HISS run on FeIr2Cd3 (P4/mmm) (remark: not the ground state) finished: magnetic moment = 0.6 μB per atom
PBEsol+U run on rhombohedral MnSiO3 (R-3), +1.6% biaxial strain in the (0001) plane finished: magnetic moment = 0.0 μB per atom
r2SCAN+rVV10 run on trigonal Fe2Ga2S5 (P-3m1), +1.2% uniaxial strain along [11-20] (remark: not the ground state) finished: magnetic moment = 0.9 μB per atom
HSE run on CrCu2Pd (P4/mmm) finished: magnetic moment = 1.1 μB per atom
BEEF-vdW run on monoclinic NiSc2S4 (C2/m) (remark: not the ground state) finished: magnetic moment = 0.0 μB per atom
PBEsol+U run on Ca2ZrMnO6 (Fm-3m), on the lattice of Sr2ZrMnO6 finished: magnetic moment = 0.3 μB per atom
BEEF-vdW run on tetragonal Rb2MoH4Br2 (I4/mmm) finished: magnetic moment = 0.2 μB per atom
HSE run on C15 NdIr2 finished: magnetic moment = 1.0 μB per atom; vs measured: saturation moment per atom = 0.49 μB (cubic Laves)
HSE run on full-Heusler MnCo2Ge, -0.8% uniaxial strain along [111] finished: magnetic moment = 1.4 μB per atom; vs measured: unstrained MnCo2Ge (Fm-3m): saturation moment per atom = 1.267 μB (5 K, SQUID magnetometry)
vdW-DF-cx run on ilmenite-type MnNiO3 finished: magnetic moment = 0.2 μB per atom; vs measured: saturation moment per atom = 0.14 μB (ilmenite, approximate, per formula unit)
GGA-PBEsol run on 1T-VSe2 (P-3m1), +1.6% biaxial strain in the (0001) plane, other dimensions held finished: magnetic moment = 0.3 μB per atom
r2SCAN+rVV10 run on orthorhombic ordered Fe3Al0.5Ga0.5Ge2 (Immm) finished: magnetic moment = 1.0 μB per atom
r²SCAN run on monoclinic Ba2RuCdO6 (C2/m) finished: magnetic moment = 0.2 μB per atom
HSEsol run on rhombohedral AgErS2 (R-3m) finished: magnetic moment = 0.8 μB per atom
OFR2 run on orthorhombic Mn5Si (Cmmm) finished: magnetic moment = 0.5 μB per atom
GGA-PBEsol run on monoclinic RbFeSe2 (C2/c), +1.6% biaxial strain in the (010) plane finished: magnetic moment = 0.0 μB per atom
BEEF-vdW run on VPbO2 (R-3m), +1% uniaxial strain along [11-20] finished: magnetic moment = 0.4 μB per atom
r²SCAN run on ScTiAg2 (Pmma) finished: magnetic moment = 0.4 μB per atom
r²SCAN run on orthorhombic Co4Pd (Immm) finished: magnetic moment = 1.6 μB per atom
HSE run on monoclinic Co3PdNi8 (C2/m) (remark: doubtful: the cell isn't fully relaxed) finished: magnetic moment = 1.1 μB per atom
vdW-DF run on cubic LuCo4Au (F-43m) finished: magnetic moment = 0.9 μB per atom
PBEsol+SOC run on orthorhombic Re2CoSn3 (Cmmm), on the lattice of Mn2CoSn3 (remark: doubtful: the result may owe much to the strain of another method's geometry) finished: magnetic moment = 0.1 μB per atom
r²SCAN run on tetragonal Sr2Cr2OTe2F2 (I4/mmm), at 12 GPa finished: magnetic moment = 0.9 μB per atom
vdW-DF-C09 run on trigonal NbMoSeTe3 (P3m1) (remark: doubtful: a missing or small moment may come from starting with too little spin, or none) finished: magnetic moment = 0.0 μB per atom